Simulation summary

Crystal & Space group & Case & Method & Remark & Result & experiment \\
\hline
cubic perovskite BaMoO3 & Pm-3m & +1% uniaxial strain along [001] & PET-OMat-S (machine-learned potential) & without LO-TO splitting & ω$_{max}$(Γ) 477 cm^-1 & - \\
AlSe & C2/m & - & LDA & doubtful: it includes the strain energy of another functional's geometry & ΔE (vs. R3m phase) 58.51 meV per atom & - \\
Y$_{2}$ZnIn & P4/mmm & +2.4% [001] uniaxial strain & GGA-PBEsol & without LO-TO splitting & ω$_{max}$(Γ) 148 cm^-1 & - \\
Ga2Al3N3P2 & R3m & at 5 GPa & r²SCAN & - & length of lattice vector a 3.355 Å; c-axis lattice parameter 42.21 Å; mass density 3.927 g/cm³; avg. NN distance r$_{NN}$ 1.983 Å; d$_{min}$(P–first shell) 2.207 Å; distance from phosphorus to the furthest atom in its first coordination sphere 2.318 Å & - \\
tetragonal molybdenum digermanide & - & +3% [001]/[100] shear strain & HSE12 & - & density of states within about 0.2 eV of the Fermi energy 0.056 states/eV per atom; elastic strain energy 7.708 meV per atom; τ$_{shear}$ 5.588 GPa & - \\
TiSi$_{2}$C$_{3}$ & P3m1 & -2% [0001] uniaxial strain & evGW0@r2SCAN & - & calculated E$_{g}$ 1.8 eV & - \\
Zn$_{2}$ZrTiN$_{4}$ & P2/m & - & PBEsol+DMFT & - & largest screened d-shell local moment in the paramagnetic phase 0.022 Bohr magnetons; maximum equal-time d-shell moment 1.288 Bohr magnetons & - \\
calcium pyrovanadate & P$\bar{1}$ & under biaxial strain of +2% in the (001) plane & GGA-PBEsol & - & V/N 13 Å^3/atom & - \\
ScInSe2 & P63/mmc & +1% biaxial strain in the (0001) plane & GW (G0W0 from HSE06) & - & calculated lowest direct bandgap 2.204 eV & - \\
RbSiH$_{2}$ & C2 & - & r²SCAN & - & lowest q = 0 optical phonon frequency ν$_{opt}$ (minus sign if imaginary) 56.67 cm^-1; direction-averaged optical dielectric constant 3.181; isotropically averaged refractive index n(λ → ∞) 1.784 & - \\
AgCd$_{2}$GaSe$_{4}$ & I$\bar{4}$ & - & PET-OMat-S (machine-learned potential) & - & Voigt–Reuss–Hill shear modulus 16.54 GPa; polycrystalline Young's modulus (Hill) 44.40 GPa; elastic stiffness c11 59.86 GPa; elastic stiffness c12 40.21 GPa; elastic stiffness c13 40.07 GPa; elastic stiffness c33 61.15 GPa & - \\
BaEu3Zn2 & P4mm & - & PET-OMat-S (machine-learned potential) & - & lowest q = 0 optical phonon frequency ν$_{opt}$ (minus sign if imaginary) 31.99 cm^-1 & - \\
tetragonal BaN$_{2}$Ti & P4/nmm & - & GGA-PBEsol & without LO-TO splitting & ω$_{max}$(Γ) 787 cm^-1 & - \\
SnGe$_{7}$C$_{4}$ & C2 & - & PET-MAD-S 1.6 (machine-learned potential) & - & ΔH$_{f}$ 0.5 eV atom⁻¹ & - \\
HfTeH2 & R3m & - & optB88-vdW & - & CBM effective mass 0.30 mₑ & - \\
GeSi$_{7}$ & P$\bar{4}$m2 & -3% [001] uniaxial strain & WC & - & V/N 20 Å^3/atom & - \\
Li$_{6}$Br$_{2}$ICl$_{3}$ & P1 & - & PET-OMat-S+D3(BJ) (machine-learned potential) & - & Voigt–Reuss–Hill shear modulus 6.83 GPa; polycrystalline Young's modulus (Hill) 18.74 GPa; highest Γ-point phonon frequency of the simulation cell 404.3 cm^-1; alloy formation enthalpy from the Imm2 parent compounds Li$_{3}$BrI$_{2}$ and Li$_{3}$BrCl$_{2}$ 8.337 meV per atom; VRH Poisson's ratio 0.372; longitudinal sound velocity v$_{l}$ (polycrystalline) 3.554 km/s & - \\
Pt3Te4Se2 & R3 & - & rVV10 & - & V/N 25 Å^3/atom & - \\
orthorhombic tridymite (SiO2) & C2221 & -0.8% uniaxial strain along [100] & Tersoff (force field) & - & V/N 16 Å^3/atom & unstrained SiO2 (C2221): volume 15.08 Å³/atom (diffraction) \\
Li$_{4}$AuI$_{2}$Cl & P2/m & - & WC & doubtful: it includes the strain energy of another functional's geometry & ΔH$_{f}$ -1.1 eV atom⁻¹ & - \\
Ti$_{2}$VBi & P4/mmm & - & r²SCAN & - & ΔH$_{f}$ -0.1 eV atom⁻¹ & - \\
MgCd4Te2S3 & Cm & - & PBE0 & - & calculated E$_{g}$ 2.3 eV & - \\
Sc$_{2}$RuFe & P4/mmm & - & GGA-PBEsol & - & lowest q = 0 optical phonon frequency ν$_{opt}$ (minus sign if imaginary) 149.9 cm^-1 & - \\
chalcopyrite CuGaSe2 & I-42d & +1% biaxial strain in the (100) plane & HSE & - & calculated lowest direct bandgap 1.327 eV; elastic strain energy 1.177 meV per atom; mean biaxial stress (tension positive) 0.836 GPa & unstrained CuGaSe2 (chalcopyrite, I-42d): band gap 1.68 eV (300 K) \\
Sn$_{3}$Pt$_{2}$S$_{8}$Se$_{2}$ & P3m1 & - & rVV10 & - & Voigt–Reuss–Hill shear modulus 23.50 GPa; polycrystalline Young's modulus (Hill) 59.50 GPa; elastic stiffness c11 135.9 GPa; elastic stiffness c12 40.57 GPa; elastic stiffness c13 22.81 GPa; elastic stiffness c33 33.03 GPa & - \\
aluminum arsenate & P2$_{1}$ & - & HSE & - & mass density 2.692 g/cm³; avg. NN distance r$_{NN}$ 1.673 Å; length of lattice vector a 5.162 Å; lattice constant b 8.707 Å; c-axis lattice parameter 5.234 Å; lattice parameter β (conventional cell) 119.5 degrees & AlAsO4 (P3121): density 3.25 g/cm³ \\
NiAuSn & I4/mmm & - & HSE & - & density of states within about 0.2 eV of the Fermi energy 0.447 states/eV per atom & - \\
Rb$_{2}$PbSb$_{2}$ & Ibam & - & vdW-DF-C09 & - & ΔH$_{f}$ -0.3 eV atom⁻¹ & - \\
Sn$_{4}$Se$_{5}$S$_{3}$ & Cm & - & rev-vdW-DF2 & - & V/N 26 Å^3/atom & - \\
Mg2Zn2S3Te & Cmmm & on the lattice of Mg2Cd2S3Te & GGA-PBEsol & - & calculated E$_{g}$ 0.0 eV & - \\
YScAg$_{2}$ & P4/mmm & at the lattice parameters of YScCu$_{2}$ & LDA & - & density of states within about 0.2 eV of the Fermi energy 0.831 states/eV per atom; average Fermi velocity 3.980 10⁵ m/s & - \\
BaSr$_{3}$Mg$_{2}$As$_{4}$ & Cm & - & r2SCAN+D3(BJ) & doubtful: it includes the strain energy of another functional's geometry & ΔH$_{f}$ -1.3 eV atom⁻¹ & - \\